First-principles data

According to DFT-PBEsol, PdCu5 (P-62m) has a calculated band-gap energy of 0.00 eV.
According to DFT (r2SCAN), ZrRh6Al (P4/mmm, #123) (-1% isotropic strain within the (001) plane) has a unit-cell edge length a of 5.434 Å, a lattice constant c of 3.893 Å, a theoretical density of 10.62 g cm⁻³, an average nearest-neighbour interatomic distance of 2.667 Å, a shortest bond length from Rh to its first coordination sphere of 2.624 Å and a largest Rh–ligand distance in the first coordination shell of 2.810 Å.
According to GFN1-xTB (tight binding), CaGa4O7 (C2/c, #15) (under uniaxial strain of +1.5% in the [010] direction) has an atomic volume of 13.4 Å3/atom. Experimentally, unstrained CaGa4O7 (C2/c) has a volume of 13.36 Å³/atom (diffraction).
According to DFT (r2SCAN), BAl4P4As (I-4) has an average electron effective mass of 0.32 m0.
At the DFT-PBEsol level, Nb5MoMn4 (P4/mmm, #123) shows an atomic volume of 14.4 Å3/atom.
At the r²SCAN+D3(BJ) level, SnAu2Cl8 (P-1, #2) shows an atomic volume of 25.2 Å3/atom.
At the DD-RSH-CAM level, Rb2K2AuBr2Cl (P2/m) shows a calculated band-gap energy of 4.98 eV.
At the MACE-MPA-0 (machine-learned potential) level, Co2N (dicobalt nitride) (Pnnm, #58) shows a ΔEf of 0.04 eV/atom.
According to DFT-PBEsol, TiNi3 (Pmmn, #59) has a ΔEf of -0.46 eV/atom. Measurements on TiNi3 (P63/mmc) find a formation enthalpy of -175 kJ/mol (solution calorimetry in liquid Al).
At the hybrid DFT (HSE06) level, Sc2Se3 (scandium sesquiselenide) (Fddd, #70) (+1% isotropic strain within the (001) plane) shows a largest Se–ligand distance in the first coordination shell of 2.747 Å and an ε⊥ (normal to the (001) plane) of -0.468 %.
According to OFR2, Ta2MoSe4Te2 (P3m1, #156) has a density of states within about 0.2 eV of the Fermi energy of 0.682 states/eV per atom.
At the hybrid DFT (HSE06) level, TaRu (P4/mmm, #123) shows a density of states within about 0.2 eV of the Fermi energy of 0.648 states/eV per atom and an average vF of 7.780 10⁵ m/s.
At the SCAN level, Rb2CuRhF6 (Fm-3m, #225) shows an average electron effective mass of 0.98 m0.
According to MACE-MPA-0 (machine-learned potential), ordered In0.4Al0.6As0.2P0.8 (R3m, #160) (ε_biax = +1.6% in the (0001) plane, all other strains zero) has an E(ε) − E(0) of 7.023 meV per atom and an avg. in-plane stress (+ = tension) of 2.905 GPa.
At the PET-OMat-S (machine-learned potential) level, V2Pb (I4/mmm, #139) shows an arithmetic mean of the Voigt and Reuss shear moduli of 59.30 GPa, a Hill Young's modulus EH of 151.2 GPa, a C11 of 195.0 GPa, a C12 of 97.10 GPa, a C13 of 68.00 GPa and a C33 of 162.2 GPa.
At the DFT (LDA) level, FeCu (P4/mmm) shows an atomic volume of 10.8 Å3/atom.